Simulation summary

According to DFT-HSE06, the bismuth molybdenum oxide Bi₆MoO₁₂ (P1) has a volume of 18.0 Å³ per atom. According to DFT-r2SCAN, FePd13 (C2/m) has a volume of 15.2 Å³ per atom. According to DFT-r2SCAN, Pd2AgAl (P4/mmm) has a volume of 15.1 Å³ per atom. According to r²SCAN+rVV10, SSbSc₃ (Pnma) has a volume of 20.6 Å³ per atom. According to DFT-r2SCAN, Ag8Pt(BC4N4)7(CN)4 (P1) has a volume of 17.8 Å³ per atom. Measurements on MoTe2 (P63/mmc) find a volume of 24.96 Å³/atom (diffraction). According to r²SCAN+rVV10, 2H-MoTe2 (P63/mmc) has a volume of 25.7 Å³ per atom. According to DFT-r2SCAN, the calcium copper phosphide CaCuP (P6₃/mmc) has a volume of 18.3 Å³ per atom. According to DFT-r2SCAN, the Mg-Zr-Co compound MgZr₃Co₈ (R3m) has a volume of 13.7 Å³ per atom. At the r²SCAN+U level, the titanium vanadium oxide Ti₄VO₈ (P1) shows a volume of 11.5 Å³ per atom. At the DFT-r2SCAN level, LaCu3Si2 (P6/mmm) shows a volume of 16.0 Å³ per atom. At the DFT-r2SCAN level, AlAsMg₂N₄ (P1) shows a volume of 11.5 Å³ per atom. When LaVO4 (P21/c) is measured, the volume is 13.91 Å³/atom (diffraction). At the DFT-r2SCAN level, tetragonal LaVO4 (I41/amd) shows a volume of 15.2 Å³ per atom. According to DFT-r2SCAN, the yttrium silver selenide Y₄AgSe₃ (R3̄m) has a volume of 24.6 Å³ per atom. According to r²SCAN+rVV10, the potassium hafnium sulfide K₄HfS₄ (P4₂/nmc) has a volume of 30.5 Å³ per atom. According to DFT (LDA), the hafnium niobium carbide HfNb₃C₄ (Pm3̄m) has a volume of 11.1 Å³ per atom. At the DFT-r2SCAN level, the lanthanum rhodium germanide LaRh₄Ge₆ (I4̄2m) shows a volume of 17.9 Å³ per atom.